With rev-vdW-DF2, we obtain for ScSeCl (Pmmn) a shear modulus (VRH average) of 17.76 GPa, a modulus of elasticity (Hill average) of 44.74 GPa, a median optical transition energy E_med of 4.415 eV and a Poisson's ratio ν_H in the Hill approximation of 0.260.
Calculations on Pd2PtSn4 (C2/m) (on the lattice of Pd2NiSn4) with optPBE-vdW yield a calculated band gap E_g of 0.00 eV.
Calculations on YSeCl (Pmmn) with rev-vdW-DF2 yield a calculated band gap E_g of 2.20 eV.
With r2SCAN+SOC, we obtain for BaSrCd₂ (R3m) a mean density of states in a window of roughly ±0.2 eV centred on E_F of 0.829 states/eV per atom and a Fermi velocity averaged over the Fermi surface of 3.483 10⁵ m/s.
Calculations on 1T-TiSe₂ (P-3m1) with rev-vdW-DF2 yield a mean density of states in a window of roughly ±0.2 eV centred on E_F of 0.329 states/eV per atom, a Fermi velocity averaged over the Fermi surface of 3.695 10⁵ m/s and an energy difference ΔE with respect to the R-3m phase of -7.09 meV/atom.
With r²SCAN, we obtain for CsPbI₃ (Cmcm) a cell volume per atom of 47.0 A^3/atom. Experiment gives CsPbI3 (Pnma) a volume of 44.39 Å³/atom (293 K, diffraction).
With r²SCAN, we obtain for Mo2S3 (P21/m) (+0.5% uniaxial strain along [010]) a calculated band gap E_g of 0.00 eV.
Calculations on Pb₂CdBeSe₄ (P3m1) with optPBE-vdW (remark: doubtful: it includes the strain energy of another functional's geometry) yield an E_form of -0.44 eV per atom.
With PBEsol, we obtain for Pt5Ni (P4/mmm) (spins ferromagnetic) a cell volume per atom of 14.3 A^3/atom.
With LDA, we obtain for HfSiO₄ (Cmmm) (+2.4% biaxial strain in the (010) plane, other dimensions held) a calculated min. direct gap of 1.482 eV.
With r²SCAN, we obtain for Pd₃Sn₄ (R-3m) a mean density of states in a window of roughly ±0.2 eV centred on E_F of 0.338 states/eV per atom.
Calculations on HgZnO2 (R-3m) (-2.4% biaxial strain in the (10-10) plane) with SevenNet-0 (machine-learned potential) (remark: doubtful: a label or description may not fit the structure that was computed) yield a cell volume per atom of 13.7 A^3/atom.
With rev-vdW-DF2, we obtain for SnSi₃Sb₄S₄ (P1) a theoretical density of 4.175 g/cm3, a mean distance to the closest neighbouring atom of 2.367 angstrom, a lattice parameter a of 6.848 angstrom, a unit cell dimension b of 6.870 angstrom, a c-axis lattice parameter of 7.890 angstrom and a mean distance d_avg of the 3 nearest atoms from the Sb site of 2.775 angstrom.
Calculations on TaTiIr₆ (P-6m2) with r²SCAN yield an E_form of -0.73 eV per atom.
With r²SCAN, we obtain for BaSiO₃ (P2₁2₁2₁) (at 6 GPa) a lattice parameter a of 4.515 angstrom, a unit cell dimension b of 5.525 angstrom, a c-axis lattice parameter of 11.80 angstrom, a theoretical density of 4.816 g/cm3, a mean distance to the closest neighbouring atom of 1.800 angstrom and a min. Ba–1NN distance of 2.562 angstrom. In experiments on BaSiO3 (P212121), a = 4.585, b = 5.619, c = 12.45 Å (powder XRD, on the paper's own axes). In experiments on BaSiO3 (P212121) at ambient pressure, the density is 4.4 g/cm³ (given as specific gravity).
With r²SCAN, we obtain for MoWIr₄Al₂ (P4/mmm) a mean density of states in a window of roughly ±0.2 eV centred on E_F of 0.263 states/eV per atom.